Simulation summary

Within MACE-MPA-0 (machine-learned potential), Pt7Si4 [Imm2] (at 2 GPa) is found to have a volume of 15 Å³ per atom.
Cu2Ca3O4Cl2 [I4/mmm] (biaxially strained by -0.5% in the (001) plane) was studied in DFT (PBE), where its calculated energy gap equals 0.0 eV. In the lab, unstrained Cu2Ca3O4Cl2 (I4/mmm) shows a band gap of 1.4 eV (single crystal, 77 K, scanning tunnelling spectroscopy).